Calculated properties

r2SCAN+SOC run on Au-Ga-Sn compound Au₂GaSn₂ (Cmc2₁), (010) surface, 19.4 Å film finished: density of states within about 0.2 eV of the Fermi level = 0.274 states/eV per atom
HSE06 hybrid DFT run on Mo3MnAl2C2 (P3m1), (11-20) surface, 4.4 Å film finished: density of states within about 0.2 eV of the Fermi level = 0.308 states/eV per atom, spin polarisation near the Fermi level = -11.91 %, largest spin moment on one atom = 3.387 μB
DFT (PBEsol) run on Zr-Pd-Ag compound ZrPdAg (P6₃/mmc), (10-10) surface, 12.3 Å film finished: density of states within about 0.2 eV of the Fermi level = 0.771 states/eV per atom
DFT (PBEsol) run on Mo-Ru compound Mo₂Ru₅ (R-3m), (11-20) surface, 4.0 Å film finished: density of states within about 0.2 eV of the Fermi level = 1.449 states/eV per atom
WC run on Zr-Mn-Zn compound Zr₃Mn₂Zn (P4/mmm) finished: density of states within about 0.2 eV of the Fermi level = 1.051 states/eV per atom
HISS run on SrNi₂Ge (strontium nickel germanide) (R-3m), (10-10) surface, 9.4 Å film (remark: doubtful) finished: density of states within about 0.2 eV of the Fermi level = 0.278 states/eV per atom
DFT (PBEsol) run on Fe4RhPd4 (I4/mmm), (100) surface, 7.9 Å film finished: density of states within about 0.2 eV of the Fermi level = 1.089 states/eV per atom, spin polarisation near the Fermi level = -45.44 %, largest spin moment on one atom = 2.957 μB
SCAN+rVV10 run on Mg-Ti compound MgTi (P4/nmm) finished: density of states within about 0.2 eV of the Fermi level = 0.564 states/eV per atom, mean Fermi velocity = 2.939 10⁵ m/s
DFT-LDA run on Ag7Cu3 (P4mm), (110) surface, 8.0 Å film (remark: doubtful) finished: density of states within about 0.2 eV of the Fermi level = 0.258 states/eV per atom
BEEF-vdW run on Fe-Ga compound Fe₃Ga, (10-10)-oriented film, about 13 Å thick, with Co for the outermost Fe finished: density of states within about 0.2 eV of the Fermi level = 0.678 states/eV per atom, spin polarisation near the Fermi level = -38.63 %, largest spin moment on one atom = 2.322 μB
MS-PBEl run on TiPd (P21/m), (010) surface, 13.6 Å film finished: density of states within about 0.2 eV of the Fermi level = 1.168 states/eV per atom
DFT (PBEsol) run on Nb-Ru compound Nb₃Ru (Immm) finished: density of states within about 0.2 eV of the Fermi level = 0.613 states/eV per atom, mean Fermi velocity = 5.412 10⁵ m/s
r2SCAN+D3(BJ)-ATM run on Ti-Nb compound Ti₅Nb (Amm2), (010) surface, 8.2 Å film finished: density of states within about 0.2 eV of the Fermi level = 1.349 states/eV per atom
DFT-LDA run on Sr₂PdGe₂ (strontium palladium germanide) (C2/m), (010) surface, 6.6 Å film finished: density of states within about 0.2 eV of the Fermi level = 0.569 states/eV per atom
DFT-LDA run on Hf₂CuSi₄ (hafnium copper silicide) (Cmcm), (001) surface, 7.3 Å film finished: density of states within about 0.2 eV of the Fermi level = 0.454 states/eV per atom
r2SCAN+SOC run on Ti-Ir-Au compound Ti₄IrAu (P4/mmm), (110) surface, 8.6 Å film finished: density of states within about 0.2 eV of the Fermi level = 0.971 states/eV per atom
DFT (PBEsol) run on V5W4Ru, (101) film, about 9 Å thick ({510} on the underlying cubic axes) finished: density of states within about 0.2 eV of the Fermi level = 0.991 states/eV per atom
r2SCAN+D3(BJ) run on PdBr₃ (palladium bromide) (C2/m), atomically thin sheet, 1 layer (remark: doubtful: the average over energy may be far from the value at the Fermi level itself, and can even change the other way) finished: density of states within about 0.2 eV of the Fermi level = 1.457 states/eV per atom
TM run on NbNiAs (niobium nickel arsenide) (Pnma), (100) surface, 6.2 Å film finished: density of states within about 0.2 eV of the Fermi level = 0.756 states/eV per atom
HSE06 hybrid DFT run on SrRhPdP₂ (strontium rhodium palladium phosphide) (I-4m2), (100) surface, 6.2 Å film finished: density of states within about 0.2 eV of the Fermi level = 0.326 states/eV per atom
BEEF-vdW run on La₂Fe₂Al₂C (lanthanum iron aluminum carbide) (C2/m), (010) surface, 10.5 Å film finished: density of states within about 0.2 eV of the Fermi level = 0.848 states/eV per atom
r2SCAN meta-GGA run on Hf-Mn-In compound Hf₂MnIn (P4/mmm), (110) surface, 6.6 Å film finished: density of states within about 0.2 eV of the Fermi level = 0.749 states/eV per atom
r2SCAN meta-GGA run on Pd3In (Pmmn), (100) surface, 6.9 Å film finished: density of states within about 0.2 eV of the Fermi level = 0.425 states/eV per atom
HISS run on Ti4MoN4 (I4/m), (101) surface, 10.7 Å film finished: density of states within about 0.2 eV of the Fermi level = 0.320 states/eV per atom
OFR2 run on V-Ru-Co-Ga compound VRuCoGa (F-43m) finished: density of states within about 0.2 eV of the Fermi level = 0.697 states/eV per atom, mean Fermi velocity = 2.079 10⁵ m/s, spin polarisation near the Fermi level = 93.67 %, largest spin moment on one atom = 0.881 μB
r2SCAN meta-GGA run on MgGa (Cmcm) finished: density of states within about 0.2 eV of the Fermi level = 0.292 states/eV per atom, mean Fermi velocity = 10.10 10⁵ m/s
DFT (PBEsol) run on Tl₂RuCl₂Br₄(001) (C2/m), 17.5 Å film finished: density of states within about 0.2 eV of the Fermi level = 0.559 states/eV per atom, spin polarisation near the Fermi level = -94.37 %, largest spin moment on one atom = 1.210 μB
optB86b-vdW run on Sc₂HfNiCu₂Al₃(010) (Amm2), 17.9 Å film finished: density of states within about 0.2 eV of the Fermi level = 0.641 states/eV per atom
PBEsol+SOC run on Mn3N2 (R-3c) finished: density of states within about 0.2 eV of the Fermi level = 0.944 states/eV per atom, largest spin moment on one atom = 2.012 μB, largest orbital moment on one atom, in size = 0.002 μB [experiment: Mn3N2 (I4/mmm): ordered moment = 3.4 μB (for Mn, 11 K, neutron powder diffraction)]
HSE06 hybrid DFT run on ZrNbNiSi₂ (zirconium niobium nickel silicide) (C2/m), (001) surface, 8.2 Å film finished: density of states within about 0.2 eV of the Fermi level = 0.270 states/eV per atom
DFT (PBEsol) run on ε-TaN(10-10) (P-62m), 7.5 Å film finished: density of states within about 0.2 eV of the Fermi level = 0.374 states/eV per atom
DFT (PBEsol) run on Y₂AuSi₂ (yttrium gold silicide) (P4/mbm), (100) surface, 10.2 Å film finished: density of states within about 0.2 eV of the Fermi level = 0.535 states/eV per atom